Calculated properties

In experiments on As2S3 (α, orpiment, P21/c), the formation enthalpy is -0.178 eV/atom (298.15 K). Within r2SCAN+rVV10, As2S3 (P21) is found to have an energy of formation of -0.2 eV/atom. SrIr2Si2 (I4/mmm) was studied in phonons alone in PBEsol, at 300 K, where its mean free path of electrons at 300 K equals 14.0 nm. Within a fit to the RPA's screening (on r2SCAN's bands), tetragonal MgZnGe₂As₄ (No. 82) is found to have an inverse range of the screening of 1.17 Å⁻¹. monoclinic Li₄ZnTeO₆ (No. 5) was studied in r2SCAN, where its mean electron mass equals 0.59 m_e. Within r2SCAN, for one domain at 0 K, orthorhombic BiCd₂O₂(AsO₄) (No. 36) is found to have a size of the longitudinal piezoelectric coefficient d along c of 5.0 pC/N. In experiments on MgGeO3 (C2/c), the volume is 10.88 Å³/atom (293 K, diffraction). Within r2SCAN, orthopyroxene MgGeO₃ is found to have a volume of 11 Å³/atom. Within r2SCAN, chalcopyrite MgGeAs₂ is found to have a computed least direct gap of 1.18 eV. Within r2SCAN, monoclinic KLaGeS₄ (No. 4) is found to have an energy of formation of -1.5 eV/atom. Within r2SCAN+rVV10, tetragonal Zr₂RhIrBi₂ (No. 122) is found to have a hole mass in the heaviest direction of 0.56 mₑ, a holes' distance to the next band at their edge of 0.00 eV, an electrons' least distance to the next band, among the states near their edge of 0.14 eV and a holes' least distance to the next band, among the states near their edge of 0.00 eV. tetragonal SrNi₂As₂ (No. 139) (wavelength: 633, thickness: 10) was studied in PBEsol, where its contrast of the reflectance between polarisations at 633 nm equals 24 points, its mean absorption of a small sphere in water from 400 to 700 nm equals 23.9 μm² per μm³, its mean absorption of a small sphere in water from 700 to 1350 nm equals 7.0 μm² per μm³ and its mean ε2 of the transitions between bands from 800 to 2500 nm equals 20.9. Ra2Pt2I (P63/mmc) was studied in r2SCAN+rVV10, where its ratio of the middle to the lowest plasma frequency equals 6.0. monoclinic LaNbO₄ (No. 14) was studied in r2SCAN, where its shear modulus equals 60 GPa and its Young's modulus equals 156 GPa. Within r2SCAN, trigonal K₃PtH₆ (No. 164) is found to have a volume of 21 Å³/atom. tetragonal PdPtCuBe (No. 129) was studied in r2SCAN, where its density equals 12.66 g/cm³, its energy above competing phases equals -1 meV/atom, its cohesive energy equals 4.83 eV/atom and its states at Fermi level equals 0.27 per eV per atom. As measured, SrGeOSe2 (P212121) has a band gap of 3.16 eV (orthorhombic). Within HSE06, orthorhombic SrGeOSe₂ (No. 19) is found to have a computed band gap of 3.4 eV. Within HSE06, BeSb2 (C2221) is found to have a computed least direct gap of 1.52 eV and a computed band gap with spin-orbit coupling of 0.83 eV.